Benchmark for Cd4As2I3 (Pa-3)

Lattice constant a. Experiment gives 12.993 Å (diffraction). Calculations give 12.78 Å with DFT-LDA, 12.99 Å with OFR2, 13.06 Å with AM05, 12.97 Å with vdW-DF-cx, 13.07 Å with optB86b-vdW, 13.19 Å with HSE, 13.44 Å with LAK, 13.03 Å with r2SCAN+D3, 13.29 Å with GGA-PBE, 13.02 Å with r2SCAN+rVV10, 13.14 Å with r²SCAN, 12.96 Å with GGA-PBEsol, 13.17 Å with PBE0 and 13.49 Å with B3LYP.

Volume. In the lab it is 30.46 Å³/atom (diffraction). Calculations give 30.95 Å³/atom with vdW-DF3-opt2, 32.62 Å³/atom with GGA-PBE, 31.75 Å³/atom with optB88-vdW, 30.72 Å³/atom with r2SCAN+D3, 30.31 Å³/atom with vdW-DF-cx, 34.75 Å³/atom with RPBE, 35.68 Å³/atom with BLYP, 30.23 Å³/atom with GGA-PBEsol, 28.97 Å³/atom with DFT-LDA, 31.48 Å³/atom with r²SCAN, 31.87 Å³/atom with HSE, 30.42 Å³/atom with OFR2, 31.74 Å³/atom with PBE0 and 34.15 Å³/atom with revPBE.